1. AlWO₄ (#12), +2% biaxial strain parallel to (001): PBEsol (remark: without LO-TO splitting) maximum zone-center phonon frequency (no LO-TO splitting) 854 cm-1
2. zinc-blende SiGe (F-43m): WC (remark: without LO-TO splitting) maximum zone-center phonon frequency (no LO-TO splitting) 409 cm-1; vs experiment: Si0.5Ge0.5 (diamond-type random alloy, Fd-3m): highest zone-centre phonon = 490 cm⁻¹ (film, 300 K, Raman scattering)
3. Fe₅W₃ (#123), under 4.5 GPa: PBEsol (remark: without LO-TO splitting) maximum zone-center phonon frequency (no LO-TO splitting) 282 cm-1
4. InZnTiHf (#99): PET-OMat-S (machine-learned potential) (remark: without LO-TO splitting) maximum zone-center phonon frequency (no LO-TO splitting) 214 cm-1
5. GaN, under uniaxial strain of +2.4% in the [11̄00] direction: r2SCAN (remark: without LO-TO splitting) maximum zone-center phonon frequency (no LO-TO splitting) 689 cm-1; vs experiment: unstrained GaN (P63mc): highest zone-centre phonon = 692 cm⁻¹ (300 K, inelastic x-ray scattering)
6. ScO₂ (#2), uniaxial strain ∥ [001]: +3%, transverse dimensions constant: PBEsol (remark: without LO-TO splitting) maximum zone-center phonon frequency (no LO-TO splitting) 1049 cm-1
7. Tl₂YLuTe₃S (#6), fixed LaYTl₂Te₃S cell: r2SCAN (remark: without LO-TO splitting) maximum zone-center phonon frequency (no LO-TO splitting) 223 cm-1
8. Pb₂SnCGe₂ (#119), shear strain of +3.6% between the [001] and [110] directions: r2SCAN (remark: without LO-TO splitting) maximum zone-center phonon frequency (no LO-TO splitting) 415 cm-1